Calculated properties

Formula	Symmetry	Theory	Cell volume per atom [Å3/atom]	measured
hexagonal Pr2O3	-	DFT-r2SCAN	16.0	Pr2O3 (P321): volume 15.40 Å³/atom (diffraction)
orthorhombic LaPt	Cmcm, no. 63	DFT-PBE	25.6	-
rock-salt LaS	Fm-3m	DFT-PBE	25.4	volume 24.24 Å³/atom (diffraction)
orthorhombic K2Cu9S6	Amm2, no. 38	DFT-r2SCAN	17.7	-
Mg14ZnO15	I4/m	r2SCAN+rVV10	9.3	-
HgAl2O(BO3)2	R32	r2SCAN+rVV10	13.0	-
Lu3ThP4	Pm-3m	DFT-r2SCAN	22.4	-
CaSc3Ge4	Pmm2	DFT-r2SCAN	20.3	-
MoO3-II	-	r2SCAN+rVV10	12.3	MoO3 (Pnma): volume 12.69 Å³/atom (diffraction)
tetragonal NdIr2P2	P4/nmm, no. 129	DFT-r2SCAN	16.6	-
tetragonal PrNiAs2	P4/nmm, no. 129	DFT-r2SCAN	19.9	-
tetragonal Sc4Ni2ZnSn	I4/mcm, no. 140	DFT-r2SCAN	19.6	-
tetragonal AcPd2	I4/mmm, no. 139	DFT-r2SCAN	23.0	-
PdTlPbBi	Cmc21	r2SCAN+rVV10	25.4	-
β-MgMoO4	C2/m	DFT-r2SCAN	13.4	volume 13.23 Å³/atom (293 K, diffraction)
LaCu4Al	Cmmm	DFT-r2SCAN	16.2	-